Calculated properties

We ran PET-MAD-S 1.6 (machine-learned potential) on cubic AlP ((110) in-plane biaxial strain of +1.2%) (remark: without LO-TO splitting) and found that its highest Γ-point phonon frequency is 428 cm^-1. In the lab, unstrained AlP (F-43m) shows a zone-centre TO phonon of 54.6 meV (300 K).
When Sc₃InAlN₅ (R3m) is calculated with PET-OMat-S (machine-learned potential) (remark: without LO-TO splitting), the highest Γ-point phonon frequency is 665 cm^-1.
When cubic BaZrO3 (Pm-3m) (at 5 GPa) is calculated with PBEsol (remark: without LO-TO splitting), the highest Γ-point phonon frequency is 529 cm^-1. Experiment gives BaZrO3 (cubic perovskite, Pm-3m) at ambient pressure a highest zone-centre phonon of 516 cm⁻¹ (single crystal, infrared reflectivity with Kramers-Kronig analysis).
We ran r²SCAN on pyrochlore La₂Ti₂O₇ ((001) in-plane biaxial strain of -1%) (remark: without LO-TO splitting) and found that its highest Γ-point phonon frequency is 733 cm^-1.
When C15 TaV₂ (Fd-3m) (uniaxial [001] strain of +2%, laterally clamped) is calculated with MACE-MPA-0 (machine-learned potential) (remark: without LO-TO splitting), the highest Γ-point phonon frequency is 236 cm^-1.
When Al₃PAs₂ (I-4m2) (uniaxial strain ε = +3.6% along [001]) is calculated with PBE (remark: without LO-TO splitting), the highest Γ-point phonon frequency is 416 cm^-1.
When ordered In₀.₅Ga₀.₅Se (R3m) (+2% (0001) biaxial strain, out-of-plane dimension fixed) is calculated with PBE+D3(BJ) (remark: without LO-TO splitting), the highest Γ-point phonon frequency is 258 cm^-1.
We ran r²SCAN on ordered Ga₀.₁₂₅Al₀.₈₇₅P (Pm) (uniaxial strain ε = +2% along [010]) (remark: without LO-TO splitting) and found that its highest Γ-point phonon frequency is 434 cm^-1.
We ran PBE on In₂Ga₂SeTe₃ (Fmm2) (+2.4% (001) biaxial strain, out-of-plane dimension fixed) (remark: without LO-TO splitting) and found that its highest Γ-point phonon frequency is 229 cm^-1.
When AuCu3-type ScGa₃ is calculated with PBEsol (remark: without LO-TO splitting), the highest Γ-point phonon frequency is 256 cm^-1.
When MoRh (R-3m) is calculated with PET-OMAD-S (machine-learned potential) (remark: without LO-TO splitting), the highest Γ-point phonon frequency is 184 cm^-1.
When a two-dimensional crystal of MoS₂ (εxx = +3%, other strain components zero, x ∥ shortest lattice vector) is calculated with GFN1-xTB (tight binding) (remark: without LO-TO splitting), the highest Γ-point phonon frequency is 400 cm^-1.
When Sc₂InAlN₄ (C2/m) (uniaxial [100] strain of +2.4%, laterally clamped) is calculated with PET-OMat-S (machine-learned potential) (remark: without LO-TO splitting), the highest Γ-point phonon frequency is 617 cm^-1.
When GaAlN2 (R3m) (+1% biaxial strain in the (11-20) plane) is calculated with PBEsol (remark: without LO-TO splitting), the highest Γ-point phonon frequency is 688 cm^-1.
When ordered Hf₀.₅Ti₀.₅O₂ (P-4m2) is calculated with r2SCAN+SOC (remark: without LO-TO splitting), the highest Γ-point phonon frequency is 702 cm^-1.
We ran PET-OMAD-S (machine-learned potential) on rock-salt AlSb (Fm-3m) (remark: without LO-TO splitting) and found that its highest Γ-point phonon frequency is 169 cm^-1. Experiment gives AlSb (F-43m) a highest zone-centre phonon of 319 cm⁻¹ (infrared reststrahlen reflectivity).